Ag2Cd2InGa [Pm] by MACE-MPA-0 (machine-learned potential) -> mean atomic volume 20.6 Å³/atom
CoIn<sub>2</sub> [I4/mcm] by HISS (remark: doubtful) -> mean atomic volume 18.7 Å³/atom; vs experiment: CoIn2 (Fddd): volume 18.46 Å³/atom (diffraction)
Mg<sub>2</sub>Au<sub>4</sub>AlGa [P-6m2], 2 + 2 superlattice by PET-OMAD-S (machine-learned potential) -> mean atomic volume 17.7 Å³/atom
Hf2HgN [P63/mmc] by r2SCAN+SOC -> mean atomic volume 16.5 Å³/atom